Simulation summary

PdAuIn2 in P-3m1 (under biaxial strain of -1.5% in the (0001) plane) was studied in PBEsol, where its V/N equals 20.4 A^3/atom. Within WC, Rb2K2AuICl2 in P2/m is found to have a m_e* of 0.62 m_e. RbKLiRhH6 in P3m1 was studied in r2SCAN+D3(BJ)-ATM+SOC, where its m_e* equals 0.95 m_e. Within AM05, ZnCrO3 in R-3 is found to have an average DOS within approximately ±0.2 eV of the Fermi level of 0.605 states/eV per atom, an electron spin polarization in an energy window around E_F of 100 % and a maximum site-projected spin moment of 2.010 Bohr magnetons. Within evGW0@r2SCAN, Na2AgP in Cmcm is found to have a calculated lowest direct bandgap of 1.203 eV. Within N12, SrNiAu2 in R3m is found to have an average DOS within approximately ±0.2 eV of the Fermi level of 0.490 states/eV per atom and an average Fermi velocity of 5.518 10⁵ m/s. Within rev-vdW-DF2, Li2InGaSe4 in I-4 is found to have a m_e* of 0.22 m_e. GaBi in P4/nmm (on the lattice of InBi) was studied in HSE06, where its calculated band gap equals 0.00 eV. Within TPSS, TiS in Cmcm is found to have an average DOS within approximately ±0.4 eV of the Fermi level of 0.612 states/eV per atom. NbRh3Ga2 in P4/mmm was studied in HSE03, where its V/N equals 14.1 A^3/atom. LaScNi2Sn2 in P-3m1 (under 3 GPa pressure) was studied in HISS, where its calculated band gap equals 0.00 eV. HfSH2 in R-3m was studied in rVV10 (remark: without LO-TO splitting), where its ω_max(Γ) equals 1354 cm⁻¹. In the lab, Bi2S3 (Pnma) shows a volume of 25.36 Å³/atom (diffraction). Bi2S3 in P-42_1c was studied in PBEsol, where its V/N equals 27.5 A^3/atom. Experimentally, unstrained Ba2SnO4 (I4/mmm) has a volume of 16.17 Å³/atom (diffraction). Ruddlesden-Popper Ba2SnO4 (under biaxial strain of +1.6% in the (001) plane) was studied in rev-vdW-DF2, where its V/N equals 16.9 A^3/atom. MgCdZnS3 in P3m1 (under biaxial strain of -2.4% in the (0001) plane) was studied in MACE-MPA-0 (machine-learned potential), where its energy relative to the unstrained structure equals 9.028 meV per atom and its mean biaxial stress (tension positive) equals -2.673 GPa. Within PBEsol, TaIr3 in P63/mmc (on the lattice of TaNi3) is found to have an ab-plane electron-phonon resistivity at room temperature of 4.331 uOhm cm, a phonon-limited resistivity along the c axis at room temperature of 3.276 uOhm cm, an EPC constant λ of 0.148 and an electron mean free path at room temperature of 32.97 nm. CaLaAuCu in F-43m was studied in PBEsol, where its V/N equals 23.3 A^3/atom. Within LDA, Na3LiH4Se4 in P1 (remark: doubtful: it includes the strain energy of another functional's geometry) is found to have an E_f of -0.61 eV/atom. wurtzite-kesterite Cu2ZnSiS4 (biaxially strained by +1.5% in the (001) plane, cell otherwise fixed) was studied in r2SCAN+D4, where its energy relative to the unstrained structure equals 5.156 meV per atom and its mean biaxial stress (tension positive) equals 3.009 GPa. Within PET-OMat-S (machine-learned potential), rhombohedral Bi is found to have a minimum optical phonon frequency ω_min at the Γ point (imaginary modes negative) of 78.04 cm⁻¹. AgAlO2 in P63/mmc was studied in AM05 (remark: doubtful: it includes the strain energy of another functional's geometry), where its E_f equals -1.95 eV/atom. TlHHfF6 in P1 was studied in WC (remark: doubtful: it includes the strain energy of another functional's geometry), where its E_f equals -2.81 eV/atom. Within r²SCAN, In2Al3AsBi4 in R3m (on the lattice of In2Al3AsSb4) is found to have a minimum optical phonon frequency ω_min at the Γ point (imaginary modes negative) of 18.72 cm⁻¹. MnReIr10 in C2/m was studied in optPBE-vdW, where its total magnetic moment per atom equals 0.18 μ_B/atom. CsScSe2 in R-3m was studied in PBEsol, where its elastic-constant Debye temperature T_D equals 247.2 K. Al4GaP4As in Imm2 was studied in AK13, where its calculated lowest direct bandgap equals 2.759 eV. Within PBEsol+D3(BJ), K2ClBr in R-3m is found to have a V/N of 30.5 A^3/atom. Within PBEsol, FeCo5 in P-62m is found to have a V/N of 10.5 A^3/atom. Ba2SeS2 in C2/m was studied in HSE06, where its calculated band gap equals 2.41 eV. AgZn2AlO4 in I-42m was studied in r2SCAN+rVV10, where its E_f equals -1.85 eV/atom. BaSrNi4 in Immm was studied in HSE12s, where its calculated band gap equals 0.00 eV. NaAgPtF6 in P312 was studied in PBEsol, where its V/N equals 15.3 A^3/atom.